First-principles data

chalcostibite CuSbS2 [Pnma], +1.5% uniaxial strain along [100] by DFT (PBEsol) (remark: without LO-TO splitting) => highest-frequency Γ mode without LO–TO splitting 340 cm⁻¹; vs observed: CuSbS2 (chalcostibite, Pnma): highest zone-centre phonon 335 cm⁻¹ (film, Raman)
Ga₅NAs₄ [I4̄m2] by r2SCAN meta-GGA => directionally averaged hole effective mass (harmonic mean) 0.093 m_0